- TaZr<sub>3</sub>CN<sub>3</sub> (space group Pmm2): PET-OMat-S (machine-learned potential) (remark: without LO-TO splitting) highest phonon wavenumber at q = 0 (without LO–TO splitting) 602 cm⁻¹
- magnesium mercury sulfide Mg<sub>4</sub>HgS<sub>5</sub> (space group R3m): r²SCAN (remark: without LO-TO splitting) highest phonon wavenumber at q = 0 (without LO–TO splitting) 406 cm⁻¹
- intermetallic W<sub>2</sub>IrPt (space group Cmmm): GGA-PBEsol (remark: without LO-TO splitting) highest phonon wavenumber at q = 0 (without LO–TO splitting) 199 cm⁻¹
- C40 CrSi<sub>2</sub>, (0001)-plane biaxial strain: -1%: GGA-PBEsol (remark: without LO-TO splitting) highest phonon wavenumber at q = 0 (without LO–TO splitting) 491 cm⁻¹ [measured: CrSi2 (P6222): highest zone-centre phonon 456 cm⁻¹ (the highest Raman-active mode, at 295 K, by Raman spectroscopy, on a single crystal)]
- Hf3Zr (space group Pm-3m): r²SCAN (remark: without LO-TO splitting) highest phonon wavenumber at q = 0 (without LO–TO splitting) 146 cm⁻¹
- HfZrSe<sub>3</sub>Te (space group P3m1), -2.25% [1-100] uniaxial strain, lateral dimensions fixed: rVV10 (remark: without LO-TO splitting) highest phonon wavenumber at q = 0 (without LO–TO splitting) 242 cm⁻¹
- sodium tin aluminum fluoride NaSnAlF<sub>6</sub> (space group P1): PET-MAD-S 1.6+D3(BJ) (machine-learned potential) (remark: doubtful: it relaxed to a cell whose proportions differ from the given one's by over 8%; without LO-TO splitting) highest phonon wavenumber at q = 0 (without LO–TO splitting) 614 cm⁻¹
- indium gallium aluminum antimonide In<sub>2</sub>GaAlSb<sub>4</sub> (space group P-4m2): r²SCAN (remark: without LO-TO splitting) highest phonon wavenumber at q = 0 (without LO–TO splitting) 316 cm⁻¹
- intermetallic TiCdGa<sub>2</sub> (space group P4/mmm): GGA-PBEsol (remark: without LO-TO splitting) highest phonon wavenumber at q = 0 (without LO–TO splitting) 244 cm⁻¹
- SiO<sub>2</sub> (space group Ibam), (010)-plane biaxial strain: -1.2%: GGA-PBEsol (remark: without LO-TO splitting) highest phonon wavenumber at q = 0 (without LO–TO splitting) 1204 cm⁻¹ [measured: unstrained SiO2 (P42/mnm): highest zone-centre phonon 966.2 cm⁻¹ (Raman)]
- zirconium tin oxide ZrSn<sub>2</sub>O<sub>6</sub> (space group P-31m), lattice parameters set to ZrGe<sub>2</sub>O<sub>6</sub> values: DFT-LDA (remark: without LO-TO splitting) highest phonon wavenumber at q = 0 (without LO–TO splitting) 881 cm⁻¹
- LuH<sub>2</sub>Br (space group R-3m): optB88-vdW (remark: without LO-TO splitting) highest phonon wavenumber at q = 0 (without LO–TO splitting) 1302 cm⁻¹
- Ga<sub>2</sub>AlB<sub>3</sub>N<sub>2</sub>P<sub>4</sub> (space group Cm), (001) biaxial strain, ε<sub>∥</sub> = +1.5%, ε<sub>⊥</sub> = 0: r²SCAN (remark: without LO-TO splitting) highest phonon wavenumber at q = 0 (without LO–TO splitting) 890 cm⁻¹
- strontium ruthenium oxide SrRuO<sub>3</sub> (space group I4/mcm), (110)-plane biaxial strain: -0.5%: PET-OMat-S (machine-learned potential) (remark: without LO-TO splitting) highest phonon wavenumber at q = 0 (without LO–TO splitting) 641 cm⁻¹
- Rb<sub>2</sub>Ag<sub>2</sub>SeTe (space group P-6m2): N12 (remark: without LO-TO splitting) highest phonon wavenumber at q = 0 (without LO–TO splitting) 153 cm⁻¹
- SrIr2B2N (space group I4/mmm), at 5 GPa: r²SCAN (remark: without LO-TO splitting) highest phonon wavenumber at q = 0 (without LO–TO splitting) 1189 cm⁻¹
- strontium calcium gold phosphide SrCaAuP (space group F-43m): BEEF-vdW (remark: without LO-TO splitting) highest phonon wavenumber at q = 0 (without LO–TO splitting) 154 cm⁻¹
- silver hafnium tungsten oxide Ag<sub>2</sub>HfWO<sub>6</sub> (space group R-3), lattice parameters set to Na<sub>2</sub>HfWO<sub>6</sub> values: GGA-PBEsol (remark: without LO-TO splitting) highest phonon wavenumber at q = 0 (without LO–TO splitting) 889 cm⁻¹
- intermetallic Y<sub>4</sub>AgCd (space group P4/mmm): MACE-MPA-0 (machine-learned potential) (remark: without LO-TO splitting) highest phonon wavenumber at q = 0 (without LO–TO splitting) 118 cm⁻¹
- rubidium calcium chloride RbCa<sub>2</sub>Cl<sub>5</sub> (space group Immm), applied [010]–[100] shear of +3.6%: PET-OMAD-S (machine-learned potential) (remark: without LO-TO splitting) highest phonon wavenumber at q = 0 (without LO–TO splitting) 252 cm⁻¹
- zirconium nickel oxide Zr<sub>3</sub>NiO (space group Cmcm), (010)-plane biaxial strain: -0.75%: GGA-PBEsol (remark: without LO-TO splitting) highest phonon wavenumber at q = 0 (without LO–TO splitting) 436 cm⁻¹
- silver zinc lead telluride Ag<sub>2</sub>ZnPbTe<sub>4</sub> (space group I-42m), at 3 GPa: MACE-MPA-0 (machine-learned potential) (remark: without LO-TO splitting) highest phonon wavenumber at q = 0 (without LO–TO splitting) 193 cm⁻¹
- Nb5Al (space group Cmmm): GGA-PBEsol (remark: without LO-TO splitting) highest phonon wavenumber at q = 0 (without LO–TO splitting) 319 cm⁻¹
- In<sub>6</sub>NP<sub>4</sub>As (space group P3m1), at 2 GPa: GGA-PBEsol (remark: without LO-TO splitting) highest phonon wavenumber at q = 0 (without LO–TO splitting) 497 cm⁻¹